{"formula": "Hf₂GaC", "sg": "P6₃/mmc, no. 194", "xc": "PBEsol", "phonon-limited resistivity at 300 K [μΩ cm]": 17}
{"formula": "GaAl2N2P", "sg": "P3m1", "case": "-1.5% uniaxial strain along [11-20]", "xc": "PBEsol", "phonon-limited resistivity at 300 K [μΩ cm]": 44}
{"formula": "VRh₇", "sg": "Fm-3m, no. 225", "xc": "r2SCAN", "phonon-limited resistivity at 300 K [μΩ cm]": 12}
{"formula": "ZrAlB4", "sg": "Pmma", "case": "2 + 2 superlattice", "xc": "PBEsol", "phonon-limited resistivity at 300 K [μΩ cm]": 14}
{"formula": "AgAl₇", "sg": "P4/mmm, no. 123", "xc": "PBEsol", "phonon-limited resistivity at 300 K [μΩ cm]": 5}
{"formula": "Ti₃InB₄", "sg": "Pmmm, no. 47", "xc": "r2SCAN", "phonon-limited resistivity at 300 K [μΩ cm]": 27}
{"formula": "LaPt₂PdSi₂", "sg": "P-3m1, no. 164", "xc": "PBEsol", "phonon-limited resistivity at 300 K [μΩ cm]": 18}
{"formula": "TaTi2N3", "sg": "R32", "xc": "r2SCAN", "phonon-limited resistivity at 300 K [μΩ cm]": 46}
{"formula": "MoRu2Ni", "sg": "P-6m2", "case": "at 6 GPa", "xc": "r2SCAN", "phonon-limited resistivity at 300 K [μΩ cm]": 26}
{"formula": "Ag5In", "sg": "P-62m", "xc": "r2SCAN", "phonon-limited resistivity at 300 K [μΩ cm]": 4}
{"formula": "Pt₂AgZn", "sg": "P4/mmm, no. 123", "xc": "r2SCAN", "phonon-limited resistivity at 300 K [μΩ cm]": 3}
{"formula": "Ta₄ZrVN₆", "sg": "P-6, no. 174", "xc": "PBEsol", "phonon-limited resistivity at 300 K [μΩ cm]": 21}
{"formula": "delafossite PdCoO2", "sg": "R-3m", "case": "+2.4% shear strain between [11-20] and [1-100]", "xc": "PBEsol", "phonon-limited resistivity at 300 K [μΩ cm]": 4, "measured": "unstrained PdCoO2 (delafossite, R-3m): resistivity 2.6 μΩ cm (in the basal plane, 300 K, transport)"}
{"formula": "SrY₃Zn₂", "sg": "P4/mmm, no. 123", "xc": "PBEsol", "phonon-limited resistivity at 300 K [μΩ cm]": 100}
{"formula": "MgY₂Al", "sg": "Fm-3m, no. 225", "xc": "PBEsol", "phonon-limited resistivity at 300 K [μΩ cm]": 33}
{"formula": "YMgPd₆", "sg": "P4/mmm, no. 123", "case": "in the unit cell of CaMgPd₆", "xc": "r2SCAN", "phonon-limited resistivity at 300 K [μΩ cm]": 18}